Simulation summary

Within r²SCANh, Ga5P2AsSb2 [R3m] is found to have a theoretical minimum direct band gap of 0.410 eV.
TiAuGa [F-43m] was studied in evGW@r²SCAN, where its theoretical minimum direct band gap equals 1.663 eV.
Within HSE, In₂Al₅Sb₄As₃ [R3m, no. 160] is found to have a theoretical minimum direct band gap of 1.018 eV and a directionally averaged hole effective mass (harmonic mean) of 0.191 m₀.
Within HSE, LaAuSe₂ [Pnnm, no. 58] ((010)-plane biaxial strain: -3%) is found to have a theoretical minimum direct band gap of 2.231 eV, an E_strained − E_unstrained of 6.202 meV atom⁻¹ and an avg. in-plane stress (+ = tension) of -1.167 GPa.
Within HSE, Mg2Ga3AlO8 [R3m] (-0.75% biaxial strain in the (0001) plane) is found to have a theoretical minimum direct band gap of 5.060 eV.
wurtzite BP (uniaxial strain ∥ [112̄0]: +3%, transverse dimensions constant) was studied in r²SCANh, where its theoretical minimum direct band gap equals 3.158 eV. Measurements on BP (F-43m) find a smallest direct gap of 4.25 eV (film, photo- and electroreflectance).
Cs₂Li₂ThO₄ [C2/m, no. 12] (cell parameters taken from Rb₂Li₂ThO₄) was studied in r²SCAN, where its theoretical minimum direct band gap equals 3.221 eV.
Sc₂FeRuIn₂ [Amm2, no. 38] (uniaxial strain ∥ [100]: +3.6%, transverse dimensions constant) was studied in N12-SX, where its theoretical minimum direct band gap equals 0.857 eV.
Within HISS, Li₃Cl₂At [Imm2, no. 44] ((001)-plane biaxial strain: +2.4%, cell clamped out of plane) is found to have a theoretical minimum direct band gap of 4.570 eV.
Within HSE06+D3(BJ), SnPtS2Se2 [P-3m1] (+2% biaxial strain in the (0001) plane, other dimensions held) is found to have a theoretical minimum direct band gap of 1.444 eV, an E_strained − E_unstrained of 10.81 meV atom⁻¹ and an avg. in-plane stress (+ = tension) of 3.987 GPa.
Within HSE12, wurtzite InSb [P63mc] (+1.5% shear strain between [0001] and [1-100]) is found to have a theoretical minimum direct band gap of 0.609 eV, an E_strained − E_unstrained of 0.561 meV atom⁻¹ and a shear component of the stress tensor of 0.346 GPa. Experimentally, unstrained InSb (zinc blende, F-43m) has a band gap of 0.24 eV.
Within evGW0@PBEsol, ordered Ge₀.₅Si₀.₅C [P4̄m2, no. 115] is found to have a theoretical minimum direct band gap of 2.672 eV.
ordered ZnS₀.₄Se₀.₆ [Imm2, no. 44] was studied in TPSSh, where its theoretical minimum direct band gap equals 2.407 eV. When ZnS0.4Se0.6 (alloy, F-43m) is measured, the band gap is 2.83 eV (film, optical transmittance).
Within r²SCAN+D3(BJ)-ATM, RbBrF6 [R-3m] is found to have a theoretical minimum direct band gap of 4.269 eV.
Cs2SeN2 [R-3m] was studied in HSE, where its theoretical minimum direct band gap equals 2.337 eV.
Within GW (G0W0 from HSE06), B₂AsSb [P4̄m2, no. 115] (sheared by +4.5% between the [100] and [001] axes) is found to have a theoretical minimum direct band gap of 1.492 eV.
K₂SrI₄ [C2/m, no. 12] was studied in HSE, where its theoretical minimum direct band gap equals 4.721 eV.
Within GGA-PBEsol, CaSc₂SnO₆ [R3, no. 146] is found to have a theoretical minimum direct band gap of 3.693 eV.
MgAl2O4 spinel [Fd-3m] (-3% uniaxial strain along [111]) was studied in HSEsol, where its theoretical minimum direct band gap equals 7.067 eV.
HfZrS₃Te [Cm, no. 8] ((100)-plane biaxial strain: +1.5%, cell clamped out of plane) was studied in HSE06+D3(BJ), where its theoretical minimum direct band gap equals 0.673 eV, its E_strained − E_unstrained equals 4.960 meV atom⁻¹ and its avg. in-plane stress (+ = tension) equals 2.177 GPa.
CdAlSbSe [R3m, no. 160] ((0001)-plane biaxial strain: -1%) was studied in MS2, where its theoretical minimum direct band gap equals 0.928 eV.
ZnIn₃AsSe₄ [P1, no. 1] was studied in GGA-PBEsol, where its theoretical minimum direct band gap equals 0.739 eV.
Ga2SiSe [I-42d] was studied in LDA (VWN), where its theoretical minimum direct band gap equals 0.813 eV.
Within MN12-SX, AgBiOSe [P4/nmm, no. 129] ((110)-plane biaxial strain: +3%) is found to have a theoretical minimum direct band gap of 1.170 eV.